Simulation summary

* Co<sub>2</sub>V<sub>2</sub>O<sub>7</sub> (cobalt pyrovanadate) (space group Fdd2): r²SCAN+U atomic volume 12.9 Å3/atom; vs expt.: Co2V2O7 (P21/c): volume 11.71 Å³/atom (diffraction)
* Ga3WN5 (space group Pc), no spin: r2SCAN density 7.44 g/cm3, energy of cohesion 5.02 eV atom⁻¹
* MnVSe<sub>3</sub>F (space group R-3m): r²SCAN+rVV10 density 5.35 g/cm3, energy relative to the most stable decomposition products 74 meV per atom, energy of cohesion 4.18 eV atom⁻¹, N(E<sub>F</sub>) 0.26 per eV per atom
* NaLiHgGe(010) surface (space group P2<sub>1</sub>/m): r²SCAN+rVV10 work function φ 3.16 eV